Calculated properties

NaPSn (space group P6_3mc, hexagonal), +3% biaxial strain in the (10-10) plane
functional: r²SCAN
lowest zone-center optical phonon frequency (negative if imaginary): 27.83 cm-1
average ε_∞: 8.971
long-wavelength refractive index n_∞ averaged over polarisation directions: 2.995

GeN3P (space group Amm2, orthorhombic), on the lattice of SnPN3
functional: r²SCAN
computed E_g (direct): 1.160 eV

NaCl-type BrTl
functional: PBE+SOC
directionally averaged hole effective mass (harmonic mean): 0.439 m₀
experiment: BrTl (cubic, Pm-3m): hole mass 0.7 m_e (polaron)

smithsonite (CO3Zn) (space group R-3c, rhombohedral), +1.5% uniaxial strain along [1-100]
functional: PBEsol+U
computed E_g (direct): 4.898 eV

L12 Cu3Pd (space group Pm-3m, cubic), -1.5% biaxial strain in the (001) plane
functional: PET-MAD-S 1.6 (machine-learned potential)
average volume per atom: 12.2 Å^3/atom
experiment: unstrained Cu3Pd (Pm-3m): volume 12.56 Å³/atom (diffraction)

L10 FePt (space group P4/mmm, tetragonal), +1% biaxial strain in the (001) plane
functional: PW91
magnetization M: 1.60 μ_B/atom
experiment: unstrained FePt (P4/mmm): net moment 1.7 μB/atom

AsBiLi6 (space group P4/mmm, tetragonal)
functional: MACE-MPA-0 (machine-learned potential)
average volume per atom: 16.6 Å^3/atom

Co6CuFe5Pt2 (space group P4mm, tetragonal)
functional: GGA-PBEsol
magnetization M: 1.77 μ_B/atom

Bi4Se3Te3 (space group Pm), +1% biaxial strain in the (001) plane
functional: PBE+D3
remark: doubtful: the k-points may have missed a band edge, or a crossing of bands
CBM effective mass: 0.13 m₀

Sr2HfNbO6 (space group I4/m), -0.75% biaxial strain in the (100) plane
functional: GGA-PBE
density of states within about 0.2 eV of the Fermi energy: 0.245 states/eV per atom

bcc W, +1.5% biaxial strain in the (110) plane
functional: PET-MAD-S 1.6 (machine-learned potential)
E_strain: 9.146 meV per atom
average in-plane stress (tensile positive): 6.080 GPa

TaCu (space group Pm-3m), started as CsCl type
functional: GGA-PBE
G_Hill: 35.42 GPa
E_VRH: 99.95 GPa
E − E(CuPt-type): -66.01 meV per atom
Poisson's ratio (Hill): 0.411

CdZnS2 (space group P3m1), +2% biaxial strain in the (0001) plane, other dimensions held
functional: HSE06@PBE
computed E_gap: 2.36 eV

ordered Sc0.5In0.5N (space group P3m1, trigonal), -1% biaxial strain in the (0001) plane
functional: revPBE+D3(BJ)-ATM
E_strain: 1.923 meV per atom
average in-plane stress (tensile positive): -2.137 GPa

NbP (space group P6_3/mmc, hexagonal)
functional: GGA-PBEsol
average volume per atom: 15.8 Å^3/atom

ordered NbS1.5Te0.5 (space group P3m1, trigonal)
functional: r2SCAN+rVV10
ΔH_f: -1.07 eV/atom